First-principles data

We ran r2SCAN on LiY (P-3) and found that its ρ<sub>calc</sub> is 2.89 g/cm^3, its energy above the lowest-energy combination of other phases is 15 meV per atom, its atomisation energy per atom is 2.83 eV atom⁻¹ and its density of states at the Fermi level is 0.69 per eV per atom.
When Ag<sub>5</sub>Fe<sub>3</sub>F<sub>14</sub> (R-3m) is calculated with r2SCAN (remark: the magnetic order is undecided), the magnetization M is 0.00 μB per atom. Measurements on Ag5Fe3F14 (phase not stated) find a saturation moment per atom of 0.226 μB (powder, extrapolated to 0 K).
When BaCuAlAs<sub>2</sub> (I-4m2) is calculated with r2SCAN, the ρ<sub>calc</sub> is 5.67 g/cm^3 and the atomisation energy per atom is 3.87 eV atom⁻¹.
We ran r2SCAN+rVV10 on Mn<sub>3</sub>N<sub>4</sub> (P-3m1) (remark: the magnetic order is undecided) and found that its maximum local moment m<sub>max</sub> is 2.68 μ_B, its magnetization is 0.48 T, its absolute spin polarisation at the Fermi level is 7 % and its energy of the lowest non-ferromagnetic order relative to the ferromagnetic state is -11 meV per magnetic atom.
We ran r2SCAN on Cs<sub>3</sub>Mn<sub>3</sub>GaAsF<sub>9</sub> (P2) and found that its maximal altermagnetic spin-splitting energy is 0.25 eV, its average AM spin splitting is 0.088 eV and its stabilization energy of the best altermagnetic state over the best non-altermagnetic state is 2.0 meV per magnetic atom.
We ran r2SCAN on Cr<sub>4</sub>Tc<sub>2</sub>NiAl<sub>2</sub>B<sub>6</sub> (Cmmm) and found that its magnetization M is 0.00 μB per atom.
We ran r2SCAN+rVV10 on VMo<sub>3</sub>Se<sub>8</sub> (P-6m2) and found that its formation enthalpy is -0.78 eV atom⁻¹.
We ran r2SCAN+rVV10 on cinnabar-type HgSe and found that its ρ<sub>calc</sub> is 8.89 g/cm^3 and its atomisation energy per atom is 1.98 eV atom⁻¹. Measurements on HgSe (F-43m) find a density of 8.25 g/cm³ (300 K) and a cohesive energy of 80 kcal/mol.
We ran r2SCAN linear response on CrMoO3 (P2/c) and found that its width of the magnon spectrum calculated by linear response is 321 meV, its Curie-Weiss temperature from linear response is -516 K, its spin-wave speed c from linear-response exchange parameters is 27.7 km s⁻¹ and its mean-field Néel temperature T_N from linear-response theory is 1282 K.
We ran r2SCAN on Ba<sub>2</sub>NiGe<sub>2</sub>P<sub>5</sub> (P2<sub>1</sub>/c) and found that its formation enthalpy is -0.66 eV atom⁻¹.
We ran r2SCAN on CaSmCoRuSi<sub>2</sub> (P4/nmm) and found that its elastic shear modulus is 51 GPa and its modulus of elasticity is 126 GPa.
When VWO<sub>4</sub> (I4<sub>1</sub>md) is calculated with r2SCAN+U, the ρ<sub>calc</sub> is 7.57 g/cm^3 and the density of states at the Fermi level is 0.069 per eV per atom.
We ran r2SCAN+rVV10 on NdBiPtO<sub>6</sub> (P321) (spin polarization neglected) and found that its ρ<sub>calc</sub> is 8.68 g/cm^3.
When ZnZrN (Pbcm) is calculated with r2SCAN, the magnetization M is 0.00 μB per atom.
When Au<sub>2</sub>OsO<sub>6</sub> (P-1) (spin polarization neglected) is calculated with r2SCAN, the formation enthalpy is -0.59 eV atom⁻¹.
When the (10-11) surface plane of Sc<sub>2</sub>Hf<sub>2</sub>Fe<sub>5</sub>Co<sub>3</sub> (P-6m2) is calculated with r2SCAN, the E<sub>surf</sub> is 2.37 J/m^2.
We ran r2SCAN on CuScO (P-1) and found that its ρ<sub>calc</sub> is 5.28 g/cm^3, its energy above the lowest-energy combination of other phases is 97 meV per atom, its atomisation energy per atom is 5.73 eV atom⁻¹ and its density of states at the Fermi level is 0.24 per eV per atom.
When TiB<sub>4</sub>O<sub>8</sub> (Pnma) is calculated with HSE06, the theoretical minimum direct band gap is 3.97 eV and the ρ<sub>calc</sub> is 3.43 g/cm^3.
We ran r2SCAN+U on Zn<sub>3</sub>FeO<sub>4</sub> (Cm) and found that its maximum local moment m<sub>max</sub> is 3.26 μ_B, its magnetization is 0.00 T and its energy of the lowest non-ferromagnetic order relative to the ferromagnetic state is -77 meV per magnetic atom.
When PdTiMoO<sub>6</sub> (C2/c) is calculated with r2SCAN, the ρ<sub>calc</sub> is 4.94 g/cm^3 and the atomisation energy per atom is 5.52 eV atom⁻¹.
We ran r2SCAN+rVV10 on CaYTe<sub>2</sub> (P6<sub>3</sub>/mmc) and found that its elastic shear modulus is 31 GPa and its modulus of elasticity is 78 GPa.
When BiScSe<sub>3</sub> (R-3) is calculated with r2SCAN+rVV10, the formation enthalpy is -1.13 eV atom⁻¹.
We ran r2SCAN on B<sub>5</sub>C<sub>2</sub> (C2/c) and found that its ρ<sub>calc</sub> is 2.71 g/cm^3, its energy above the lowest-energy combination of other phases is 57 meV per atom and its atomisation energy per atom is 6.65 eV atom⁻¹.
When Au<sub>2</sub>O<sub>3</sub> (P2<sub>1</sub>/m) (spin polarization neglected) is calculated with r2SCAN, the average volume per atom is 13.9 Å^3/atom. Experiment gives Au2O3 (Fdd2) a volume of 12.95 Å³/atom (diffraction).